| formula | space group | system | theory | remark | mean atomic volume [Å^3/atom] | experimental value |
|---|---|---|---|---|---|---|
| tetragonal gallium(III) antimonide | I-4m2, no. 119 | at a pressure of 0.5 GPa | MACE-MPA-0 (machine-learned potential) | - | 23.7 | - |
| cubic Ru2Ta | Fd-3m, no. 227 | - | DFT (PBEsol) | - | 15.1 | - |
| monoclinic ordered Sn0.5Ge0.5Se | Pm, no. 6 | - | DFT (LDA) | - | 24.1 | - |
| orthorhombic AlSc2N3 | Imm2, no. 44 | - | PET-OMat-S (machine-learned potential) | - | 13.2 | - |
| SnGeO4 | P2/c | +1% biaxial strain in the (001) plane | WC | - | 10.9 | - |
| orthorhombic Sn2PbBaO6 | Amm2, no. 38 | biaxial ε∥ = +2%, (001) plane | DFT (PBE) | - | 14.9 | - |
| tetragonal lead titanium oxide | P4mm, no. 99 | - | DFT (PBE) | doubtful: it relaxed to a cell whose proportions differ from the given one's by over 8% | 14.0 | volume = 12.63 Å³/atom (diffraction) |
| SnSi5C6 | P3m1 | - | PET-MAD-S 1.6 (machine-learned potential) | - | 11.3 | - |
| rhombohedral AlBP2 | R3m, no. 160 | - | PET-MAD-S 1.6 (machine-learned potential) | - | 15.9 | - |
| monoclinic AlY3N4 | C2/m, no. 12 | - | MACE-MPA-0 (machine-learned potential) | - | 13.3 | - |
| orthorhombic bismuth triselenide | Pnma, no. 62 | at a pressure of 6 GPa | PET-OMAD-S (machine-learned potential) | - | 24.4 | Bi2Se3 (Pnma) at ambient pressure: volume = 28.11 Å³/atom (diffraction) |
| monoclinic Cu2PtCo | P2/m, no. 10 | - | EAM (force field) | - | 11.9 | - |
| monoclinic TiNb2HfO8 | Pm, no. 6 | at a pressure of 8 GPa | DFT (PBEsol) | - | 11.2 | - |
| trigonal CrMoNb3N5 | P3m1, no. 156 | at a pressure of 3 GPa | PET-MAD-S 1.6 (machine-learned potential) | - | 10.1 | - |
| carobbiite (potassium fluoride) | - | - | DFT (PBEsol) | - | 18.7 | volume = 19.11 Å³/atom (diffraction) |
| hexagonal Mo2W5N7 | P-6m2, no. 187 | +1% [0001] uniaxial strain | DFT (PBEsol) | - | 10.1 | - |
| hexagonal FeNi | P-6m2, no. 187 | -0.8% [1-100] uniaxial strain | EAM (force field) | - | 10.6 | unstrained FeNi (P4/mmm): volume = 11.49 Å³/atom (diffraction) |
| trigonal Mo2S2SeTe | P3m1, no. 156 | +1% [11-20] uniaxial strain | PBE+D3(BJ) | - | 19.4 | - |
| monoclinic Cu2Co3 | C2/m, no. 12 | biaxial ε∥ = +0.8%, (100) plane | MACE-MPA-0 (machine-learned potential) | - | 11.4 | - |
| orthorhombic Ga3Ru5 | Cmmm, no. 65 | - | MACE-MPA-0 (machine-learned potential) | - | 14.1 | - |
| Y2HfTiO7 | Cm | at 2.5 GPa | MACE-MPA-0 (machine-learned potential) | - | 12.6 | - |
| cubic InPdK | F-43m, no. 216 | at a pressure of 1.5 GPa | DFT (LDA) | - | 24.8 | - |
| rhombohedral GaIn4AsSb4 | R3m, no. 160 | - | DFT (PBE) | - | 33.8 | - |
| cubic PtCs2H6 | Fm-3m, no. 225 | - | DFT (PBEsol) | - | 19.2 | - |
| tetragonal TiZrHf2O8 | I-42m, no. 121 | -1% [110] uniaxial strain | PET-OMAD-S (machine-learned potential) | - | 10.8 | - |
| AlInN2 | P-6m2 | - | vdW-DF-cx | - | 17.4 | - |
| rhombohedral ordered InTe0.5Se0.5 | R3m, no. 160 | - | PET-MAD-S 1.6+D3(BJ) (machine-learned potential) | - | 32.2 | - |
| theta-aluminium oxide | - | at a pressure of 7.5 GPa | DFT (PBEsol) | - | 9.2 | Al2O3 (C2/m) at ambient pressure: volume = 9.37 Å³/atom (diffraction) |
| orthorhombic GaB2N2P | Imm2, no. 44 | - | DFT (PBEsol) | - | 14.2 | - |
| monoclinic ordered Sn0.3Ge0.4Si0.3 | Cm, no. 8 | biaxial ε∥ = -0.8%, (100) plane | GFN1-xTB (tight binding) | - | 25.6 | - |
| tetragonal AlPtRuTi | P4mm, no. 99 | - | DFT (PBE) | - | 14.7 | - |
| 2H-copper(I) gallium oxide | P63/mmc, no. 194 | - | DFT (r2SCAN) | - | 11.1 | CuGaO2 (R-3m): volume = 11.32 Å³/atom (diffraction) |